Computed values

Within HSE03, a neutral Si monovacancy in stishovite (SiO2) (space group P4_2/mnm) (24-atom cell) is found to have a calculated widest gap in the density of states around EF of 5.503 eV, a calculated E_gap (HOMO-LUMO) of 0.000 eV, a total spin magnetic moment of the cell of 4 Bohr magnetons and a maximum local spin moment of 0.488 Bohr magnetons. As measured, undoped SiO2 (P42/mnm) has an optical gap of 8.75 eV (single crystal, 290 K, optical absorption threshold).
SnGeO4 (space group Cmmm) was studied in DFT-LDA, where its calculated widest gap in the density of states around EF equals 1.207 eV and its calculated E_gap (HOMO-LUMO) equals 1.207 eV.
Within r2SCAN+D3(BJ), a neutral Ga-on-Al antisite defect (next to 2 As and 2 Sb) in Ga3Al2AsSb4 (space group Imm2) (50-atom cell) is found to have a calculated widest gap in the density of states around EF of 0.653 eV and a calculated E_gap (HOMO-LUMO) of 0.653 eV.
A neutral K monovacancy (site 2 of 2) in K4NaCl5 (space group C2/m) (30-atom cell) was studied in PBE+D3(BJ), where its calculated widest gap in the density of states around EF equals 5.264 eV and its calculated E_gap (HOMO-LUMO) equals 0.000 eV.